Computed values

Q: What does WC give for WRu3N4 (P-3m1)?
A: The N(E) within ~0.2 eV of EF is 0.976 states/eV per atom.

Task: estimate the GGA-PBE result for α-Al2O3 (R-3c).
Answer: length of lattice vector a 4.809 angstrom, c 13.12 angstrom, ρ_calc 3.865 g/cc and avg. NN distance rNN 1.874 angstrom
Experimentally, it has a = 4.76, c = 12.995 Å (corundum, single crystal, hexagonal setting, single-crystal X-ray diffraction) and a density of 3970 kg/m³ (hexagonal).

Q: What does SevenNet-0 (machine-learned potential) give for MnFePtCo9 (P3m1) (biaxial ε∥ = +1%, (0001) plane)?
A: The strain energy is 2.204 meV atom⁻¹ and the half-trace of the in-plane stress tensor (compression negative) is 3.071 GPa.

Q: What does PBE+U give for Gd2Fe15Ga2C3 (R-3m)?
A: The atomic volume is 12 Å³ per atom.